Simulation summary

Compound; Symmetry; System; Method; Remark; Total magnetic moment per atom [μ_B/atom]; observed
MnGaSe₂I; P2/m; in the unit cell of MnGaSe₂Br; DFT (PBEsol); -; 0.85; -
ReSeTe; P6̄m2; -; DFT (PBEsol); -; 0.00; -
Li3Ru3PdO8; R-3m; -; DFT-LDA; -; 0.20; -
MnGeO4; Cmmm; -; LAK; not the ground state; 0.50; -
Fe₂Ni₅; C2/m; biaxially strained by +3% in the (001) plane; DFT (PBE); -; 1.23; -
BiFeO₃; P4mm; under 2 GPa pressure; rev-vdW-DF2; -; 0.00; BiFeO3 (perovskite): saturation moment per atom 0.01 μB (in a saturating field, 5 K, weak ferromagnetism of canted antiferromagnet, epitaxial film, SQUID magnetometry)
CrH2; I4/mmm; -; DFT (PBE); -; 0.00; -
TiReSe4; P-6m2; -; revPBE; -; 0.00; -
MnMo3P4; P-6m2; -; DFT (PBEsol); -; 0.07; -
Ag₂Tl₃MnF₉; Pmc2₁; -; DFT (r2SCAN); -; 0.20; -
PrZnPO; R3̄m; -; DFT (PBEsol); -; 0.50; -
TiCoNiAl; P4mm; -; DFT (r2SCAN); -; 0.32; -
BaSrGd₄O₈; Pmc2₁; -; PBE+U; -; 0.00; -
SrMn₂VO₆; C2/m; -; DFT (r2SCAN); -; 0.90; -
MgMnOSe; Pm; -; DFT (PBEsol); -; 0.00; -
Mn₂RuPtAs₂; Pmn2₁; in the unit cell of Mn₂RuPtP₂; DFT (PBEsol); -; 1.00; -
KBeMnF6; P21/m; -; PBE+U; -; 0.00; -
Ti₃CrMo₂N₆; P6̄; -; RPBE; -; 0.05; -
Al₂CoCu; P4/mmm; in the unit cell of Ti₂CoCu; DFT (PBE); -; 0.13; -
Fe₅Co₄Pd; P4/mmm; -; DFT (r2SCAN); -; 2.27; -
LaFeO3; Pm-3m; on the lattice of LaAlO3; DFT (r2SCAN); -; 0.75; unstrained LaFeO3 (orthorhombic perovskite, Pnma): saturation moment per atom 0.0088 μB (single crystal, in a saturating field, weak ferromagnetic moment of canted antiferromagnet, bulk)
Mo3Fe3Al2C2; P-4m2; at 4 GPa; LAK; -; 0.77; -
spinel CdCr2Se4; Fd-3m; -2% uniaxial strain along [111]; WC; -; 0.86; CdCr2Se4 (Fd-3m): net moment 0.857 μB/atom (at a low temperature, by SQUID magnetometry, on a polycrystal)
NiS; Fm3̄m; +4.5% axial strain in the [111] direction; DFT (PBE); -; 0.00; -